compound & symmetry & case & method & remark & result & experimental value \\
\hline
Ti3NbO8 & Cmmm, #65 & - & r²SCAN & - & volume per atom 9.5 Å^3/atom & - \\
ScInO3 & P63/mmc & - & LDA (VWN) & - & computed bandgap 2.29 eV & - \\
NbRh & Pmma, #51 & - & r²SCAN & - & electronic density of states near the Fermi level (within about 0.2 eV) 0.938 states/eV per atom; average Fermi velocity 4.322 10⁵ m/s & - \\
Ca2Hf2S3O3 & Fmm2, #42 & - & GAM & - & computed bandgap 1.87 eV & - \\
Co2Pd2Si & Cmmm, #65 & - & r²SCAN & - & volume per atom 13.7 Å^3/atom & - \\
Co2Rh3Al3 & P4/mmm, #123 & - & PET-OMat-S (machine-learned potential) & - & bulk modulus B 181 GPa & - \\
ZrCd2Sb & I-4m2, #119 & keeping the ZrZn2Sb lattice & GGA-PBEsol & - & bulk modulus B 188 GPa & - \\
HfSiO4 & F-43m, #216 & +2.4% uniaxial strain parallel to [110] & r²SCAN & - & static k value 3.8 & unstrained HfSiO4 (I41/amd): static permittivity = 9.71 (powder, LCR meter at 1 MHz) \\
Rh8Li3ZnGe4 & I4/mmm, #139 & - & MACE-MPA-0 (machine-learned potential) & - & lowest optical phonon frequency at Γ (imaginary shown as negative) 91.77 cm-1 & - \\
Au4MnTe4 & I-42m, #121 & - & HSE06 & - & volume per atom 27.7 Å^3/atom & - \\
Pb2AgCuS2F2 & P-4m2, #115 & - & B1WC & - & computed bandgap 2.21 eV & - \\
ordered Mg0.5Zn0.5MoN2 & P-3m1, #164 & -1.2% uniaxial strain parallel to [0001] & HSE06 & - & computed bandgap 1.32 eV & - \\
double perovskite Sr2TiMoO6 & Fm-3m, #225 & - & PET-OMat-S (machine-learned potential) & - & C11 121.7 GPa; C12 182.3 GPa; C44 75.51 GPa & - \\
cooperite (PtS) & - & under biaxial strain of +1.5% in the (001) plane, other dimensions fixed & GFN1-xTB (tight binding) & doubtful: it relaxed to a cell whose proportions differ from the given one's by over 8%; without LO-TO splitting & highest Γ-point phonon frequency 357 cm-1 & - \\
Ti3PtS8 & R-3m & at 1.5 GPa & HSE12s & - & computed bandgap 0.76 eV & - \\
Nb2NiAl3 & P6_3/mmc, #194 & ε_biax = +1.2% in the (10-10) plane & GGA-PBEsol & - & volume per atom 14.8 Å^3/atom & - \\
PbOsF6 & R-3m, #166 & - & LDA & - & electron spin polarization in an energy window around E_F -99.97 %; highest spin moment of any atom 1.531 μ_B & - \\
anhydrous copper nitroprusside (FeCuC5N6O) & - & ε_biax = +1.6% in the (110) plane & r²SCAN & - & net magnetization 0.07 Bohr magnetons per atom & - \\
hexagonal WC & - & +1.2% uniaxial strain parallel to [1-100] & PET-MAD-S 1.6 (machine-learned potential) & - & volume per atom 10.6 Å^3/atom & unstrained WC (P-6m2): volume = 10.38 Å³/atom (300 K, diffraction) \\
LaZrNO2 & Pmma, #51 & - & GGA-PBEsol & - & effective mass of electrons 0.49 m_e & - \\
Pd4NiAuIn6 & I4/mmm & - & HSE06 & - & computed bandgap 0.00 eV & - \\
La2GaNiO6 & R-3, #148 & - & r²SCAN & - & net magnetization 0.10 Bohr magnetons per atom & - \\
MnFe2Pt2Pd5 & P4mm & -2.4% biaxial strain in the (001) plane & GGA-PBEsol & doubtful & net magnetization 1.15 Bohr magnetons per atom & - \\
In2GaAs3 & C2/m & at 2 GPa & r²SCAN & - & electronic density of states near the Fermi level (within about 0.4 eV) 0.285 states/eV per atom & - \\
NbCu4 & R-3m & - & GGA-PBEsol & - & volume per atom 12.8 Å^3/atom & - \\
Si2CN4 & Aea2 & -3% biaxial strain in the (010) plane & GLLB-SC & - & computed bandgap 7.18 eV & - \\
Sr2SeI2 & R-3m, #166 & - & rVV10 & - & formation energy per atom -2.07 eV/atom & - \\
Pt2Al3 & P-3m1, #164 & - & GGA-PBEsol & - & electronic density of states near the Fermi level (within about 0.2 eV) 0.173 states/eV per atom; VRH shear modulus G 82.17 GPa; E_VRH 211.8 GPa; C11 265.6 GPa; C12 116.3 GPa; C13 107.0 GPa & - \\
ScGe3BiTe6 & R3m, #160 & 2 GPa & rev-vdW-DF2 & doubtful: the average over energy may be far from the value at the Fermi level itself, and can even change the other way & electronic density of states near the Fermi level (within about 0.4 eV) 0.319 states/eV per atom & - \\
BaCu2SnS4 & I222 & at 2 GPa & r²SCAN & - & volume per atom 23.0 Å^3/atom & - \\
chalcopyrite-type ZnSiP2 & - & ε_biax = -0.8% in the (110) plane & r²SCAN & - & hole effective mass m_h* harmonically averaged over directions 0.290 m_e; E_strained − E_unstrained 1.563 meV per atom; average in-plane normal stress (+ tensile, − compressive) -1.670 GPa & unstrained ZnSiP2 (I-42d): hole mass = 0.4 m_e \\
Fe3PtNi4 & Pmmm, #47 & - & AM05 & - & net magnetization 1.37 Bohr magnetons per atom & - \\